Calculated properties

When LiYTi2O6 in R3 is calculated with PET-MAD-S 1.6 (machine-learned potential), the volume is 10.9 Å³ per atom.

We ran HSEsol on LiCrS2 in No. 12 (at 1.5 GPa) and found that its largest spin moment on one atom is 2.960 μB. In the lab, LiCrS2 (P-3m1) at ambient pressure shows an ordered moment of 2.26 μB (powder, for Cr, neutron diffraction).